Calculations on hexagonal Zn3BeS4 (space group P63mc) with r²SCAN yield a ρ of 3.80 g/cm3, a decomposition energy (negative if stable) of 17 meV/atom and an energy of cohesion of 3.53 eV per atom. In the lab, Si3N4 (P63/m) shows a volume of 10.40 Å³/atom (295 K, diffraction). With r²SCAN, we obtain for hexagonal Si3N4 (silicon nitride) (space group P-6) a volume per atom of 10 A^3/atom. With r²SCAN, we obtain for La2Si7C5N4F2 (space group Cmc21) a ρ of 4.51 g/cm3, a decomposition energy (negative if stable) of 23 meV/atom and an energy of cohesion of 6.27 eV per atom. With r2SCAN+rVV10, we obtain for BiSbAs2 (space group R3m) a volume per atom of 27 A^3/atom. Calculations on cubic Mg2MoO4(310) (space group Fd-3m) with r²SCAN yield a surface energy γ of 1.3 J/m². With r²SCAN, we obtain for cubic Na12MgZn12In4Ge16(211) (space group I-43m) (remark: perhaps lowered by a distortion) a surface energy γ of 0.3 J/m². Calculations on cubic Ca2Al3O6 (space group I-43m) with r²SCAN yield a ρ of 2.35 g/cm3, a decomposition energy (negative if stable) of 55 meV/atom and an energy of cohesion of 6.07 eV per atom. Calculations on Hf27N26 (space group Fm-3m) with r2SCAN, from the optical spectrum yield a Drude plasma frequency of 4.20 eV. Calculations on hexagonal RuRhAl5Si (space group P-6m2) with r²SCAN yield an E_f of -0.6 eV per atom. Calculations on CuZnAsO4 (space group P31) with r2SCAN+U yield a rigidity modulus of 14 GPa and an E of 35 GPa. With r²SCAN, we obtain for rhombohedral YZrCoNiSb2 (space group R3m) a bulk modulus B0 of 117 GPa. Calculations on orthorhombic Ra2CuO3 (space group Immm) with r2SCAN+U yield an E_f of -2.1 eV per atom. With HSE06 with independent particles, at 689 nm, we obtain for zinc-blende gallium phosphide (wavelength: 689) a sub-direct-gap refractive index at 689 nm calculated with the HSE06 hybrid functional of 3.02 and a 689 nm birefringence with the HSE06 hybrid functional (if the photon energy is less than the direct gap) of 0.000. Calculations on cubic Mn2FeSi (space group F-43m) with r²SCAN yield a rigidity modulus of 100 GPa and an E of 241 GPa. Calculations on tetragonal MgAu2O4 (space group I41) with r²SCAN yield a magnetization M of 0.0 μ_B/atom. With r²SCAN, we obtain for Ca2Te2O7 (space group Fd-3m) a photon-energy span of the optically clear window above the lowest-lying plasmon mode of 1.82 eV, a spectral width of the hyperbolic region of 0.00 eV, a C* (CIE L*C*h) of 19, a color coordinate L* of 23, an a* (redness/greenness) of -6 and a b* of -18. With phonons alone in r2SCAN, at 300 K, we obtain for Ag2Al7 (space group P-31m) a r2SCAN electron mean free path at 300 K, including any spin-orbit correction of 13.8 nm and a ρph(300 K) from r2SCAN with any SOC correction of 6.66 micro-ohm cm. Calculations on tetragonal Be4P2S (space group I-4m2) (element: P) with an NMR calculation (GIPAW in r2SCAN-L) yield a largest ³¹P magnetic shielding span (σ33 − σ11) of 25 ppm. With r²SCAN, we obtain for hexagonal Zr5Si3B (space group P63/mcm) a rigidity modulus of 101 GPa and an E of 244 GPa. With r2SCAN+U+rVV10, from the elastic constants, we obtain for orthorhombic NiGaAlO4 (space group Imma) a polycrystalline P-wave velocity VP of 8.18 km/s, a shear-wave speed in the polycrystal of 4.40 km/s and a Debye temperature (TD) derived from the elastic tensor of 684 K. Calculations on LaO2 (space group I4/mmm) with r²SCAN yield a maximum on-site magnetic moment of 0.51 Bohr magnetons, a spontaneous magnetization of 0.24 T, a magnitude of the spin polarization at the Fermi level of 100 % and a min(E_non-FM) − EFM of 7 meV per magnetic atom. With r²SCAN, we obtain for hexagonal La4YbSi3O13 (space group P63) a ρ of 5.86 g/cm3, a decomposition energy (negative if stable) of -29 meV/atom and an energy of cohesion of 6.82 eV per atom. Calculations on monoclinic La3BiPd4O10 (space group Pm) with r²SCAN yield a magnetization M of 0.0 μ_B/atom. Calculations on hexagonal Zr3Nb2Ge3(10-12) (space group P63/mcm) with r²SCAN yield a surface energy γ of 2.1 J/m².